Calculated properties

compound	symmetry	case	method	remark	result	observed
orthorhombic SnAg$_{2}$BaS$_{4}$	I222, No. 23	-3.6% uniaxial strain along [010], other dimensions held	HSE06	without LO-TO splitting	ω$_{max}$(Γ) 365 1/cm	-
InAl5As4Sb2	P3m1	-	r2SCAN	without LO-TO splitting	ω$_{max}$(Γ) 364 1/cm	-
cubic SnZn$_{2}$Ca	Fm-3m, No. 225	-	r²SCAN+rVV10	doubtful	Fermi-surface average of v$_{F}$ 7.015 10⁵ m/s	-
orthorhombic MgB$_{2}$C$_{2}$	Pnnm, No. 58	-	WC	-	average volume per atom 9.2 Å3/atom	-
orthorhombic LiBa$_{2}$O$_{3}$	Immm, No. 71	-	r2SCAN	-	lowest zone-centre optic mode frequency (negative when imaginary) 32.46 1/cm	-
hexagonal AuSrAs	P-6m2, No. 187	-	SCAN	-	computed bandgap 0.00 eV	-
tetragonal Ag$_{2}$Y	I4/mmm, No. 139	-	MS2	-	average DOS within approximately ±0.2 eV of the Fermi level 0.392 states/eV per atom; Fermi-surface average of v$_{F}$ 5.848 10⁵ m/s	-
tetragonal Ru$_{3}$WTi$_{4}$	P4/mmm, No. 123	on the lattice of Ti4WCo3	r2SCAN	without LO-TO splitting	ω$_{max}$(Γ) 417 1/cm	-
Cr3Si-type Nb$_{3}$Sb	-	-1.2% biaxial strain in the (110) plane	PBEsol	-	intrinsic resistivity at 300 K 54.5 μΩ-cm	unstrained Nb3Sb (Pm-3n): resistivity 70 μΩ cm (single crystal, 295 K, spot-welded leads)
MnPt5	Cmmm	-	PBEsol	-	E$_{f}$ -0.21 eV/atom	-
RbMg3ZnPAs2	Pmm2	-	LDA	-	average volume per atom 22.9 Å3/atom	-
trigonal Hf$_{2}$YN$_{3}$	P-3m1, No. 164	-	HISS	-	average volume per atom 12.3 Å3/atom	-
tetragonal Al$_{6}$Rh$_{4}$NbTa	I4/mmm, No. 139	-	rev-vdW-DF2	-	computed bandgap 0.00 eV	-
Ge4S7O	P1	-	PBEsol	-	orientationally averaged electronic relative permittivity ε$_{r}$,∞ 6.130; n$_{avg}$ (long-wavelength limit, mean over directions) 2.476	-
tetragonal AlGa$_{4}$Sb$_{5}$	I-4, No. 82	-	LDA	-	bulk elastic modulus 56 GPa	-
tetragonal PtCu$_{2}$Ni	P4/mmm, No. 123	-	r²SCAN-L	-	computed bandgap 0.00 eV	-
orthorhombic ZnGeO$_{3}$ (zinc metagermanate)	Amm2, No. 38	-	PBEsol	-	static dielectric constant 7.1	-
rhombohedral SnCu$_{2}$Au$_{2}$Sb	R3m, No. 160	-	SG4	-	average volume per atom 19.5 Å3/atom	-
tetragonal Ru$_{2}$YGeSi	I4mm, No. 107	+1% biaxial strain in the (001) plane	r2SCAN	doubtful: the average over energy may be far from the value at the Fermi level itself, and can even change the other way	average DOS within approximately ±0.2 eV of the Fermi level 0.441 states/eV per atom	-
triclinic SeS (selenium monosulfide)	P1, No. 1	+1.5% biaxial strain in the (010) plane	r²SCAN+D3(BJ)	doubtful: it relaxed to a cell whose proportions differ from the given one's by over 8%; without LO-TO splitting	ω$_{max}$(Γ) 433 1/cm	-
monoclinic SnSi$_{3}$O$_{8}$	C2/m, No. 12	-	PBEsol	-	average volume per atom 8.8 Å3/atom	-
trigonal RuV$_{2}$TiN$_{4}$	P-3m1, No. 164	-	SevenNet-0 (machine-learned potential)	-	bulk elastic modulus 310 GPa	-
triclinic Cr$_{2}$MnTe$_{4}$	P-1, No. 2	-	r2SCAN	-	E$_{f}$ -0.48 eV/atom	-
rhombohedral MoCoF$_{6}$	R-3, No. 148	-	PBEsol	not the ground state; doubtful	average volume per atom 13.8 Å3/atom	-
tetragonal LiSrN	I4mm, No. 107	-	r²SCANh	-	computed lowest direct band-gap energy E$_{dir}$ 2.322 eV	-
tetragonal Ir$_{6}$NbTi	P4/mmm, No. 123	-	HSE06	-	average volume per atom 14.4 Å3/atom	-
monoclinic HfZrO$_{4}$ (hafnium zirconate)	Pc, No. 7	-	r2SCAN	-	E$_{f}$ -3.76 eV/atom	-
orthorhombic NiCoB$_{2}$	Amm2, No. 38	at 12 GPa	LDA	-	average DOS within approximately ±0.2 eV of the Fermi level 0.490 states/eV per atom; Fermi-surface average of v$_{F}$ 3.424 10⁵ m/s	-
trigonal Ge$_{2}$P$_{2}$Te$_{5}$	P-3m1, No. 164	-	rVV10	-	lowest zone-centre optic mode frequency (negative when imaginary) -113.6 1/cm	-
tetragonal LaPdGe$_{2}$Sn	I4mm, No. 107	-	r2SCAN	-	computed bandgap 0.00 eV	-
orthorhombic AgPt$_{2}$B	Cmmm, No. 65	-	rev-vdW-DF2	doubtful: it includes the strain energy of another functional's geometry	E$_{f}$ -0.01 eV/atom	-
tetragonal Mg$_{4}$GeSe$_{5}$	I4/m, No. 87	+0.5% biaxial strain in the (001) plane	PBEsol	-	lowest zone-centre optic mode frequency (negative when imaginary) 75.08 1/cm; orientationally averaged electronic relative permittivity ε$_{r}$,∞ 11.12; n$_{avg}$ (long-wavelength limit, mean over directions) 3.334	-